Computed values

monoclinic HfTaSi2O8 in C2/m was studied in r2SCAN+D3(BJ), where its V/N equals 12.2 Å^3/atom.
Within PBE, tetragonal RbAgF3 in I4/mcm is found to have a V/N of 17.4 Å^3/atom. When it is measured, the volume is 16.94 Å³/atom (diffraction).